Calculated properties

- C₂InY₆Zn in P4/mmm: MACE-MPA-0 (machine-learned potential) volume 23 Å³/atom
- Al₂BN₆Sc₃ in C2/m: PBEsol volume 10 Å³/atom
- AlO₃Y in R-3c: SevenNet-0 (machine-learned potential) volume 10 Å³/atom; vs experiment: AlO3Y (P63/mmc): volume 12.34 Å³/atom (diffraction)
- Co3Pd in Imm2: PBEsol volume 12 Å³/atom
- vacancy-ordered double perovskite Cl₆Cs₂W: PET-OMAD-S (machine-learned potential) volume 29 Å³/atom; vs experiment: volume 29.87 Å³/atom (293 K, diffraction)
- AgGaRe₂ in P4/mmm: r2SCAN volume 15 Å³/atom
- CdS₂Te₂Zn₃ in Cmm2: r2SCAN volume 25 Å³/atom
- LaO₃Sc in P3m1, at 2 GPa: r2SCAN volume 14 Å³/atom; vs experiment: LaO3Sc (Pnma) at ambient pressure: volume 13.31 Å³/atom (diffraction)
- cubic SrSnO3 in Pm-3m: PET-OMAD-S+D3(BJ) (machine-learned potential) volume 13 Å³/atom; vs experiment: SrSnO3 (Pnma): volume 13.13 Å³/atom (diffraction)
- Sb₁₀Te₃ in R-3m, +1.5% biaxial strain in the (0001) plane: PET-OMat-S (machine-learned potential) volume 33 Å³/atom; vs experiment: unstrained Sb10Te3 (R-3m): volume 30.84 Å³/atom (293 K, diffraction)
- N₅Nb₂TaTi₂ in C2/m: SevenNet-l3i5 (machine-learned potential) volume 10 Å³/atom
- C₄SiSn₃ in P-43m: optB86b-vdW volume 15 Å³/atom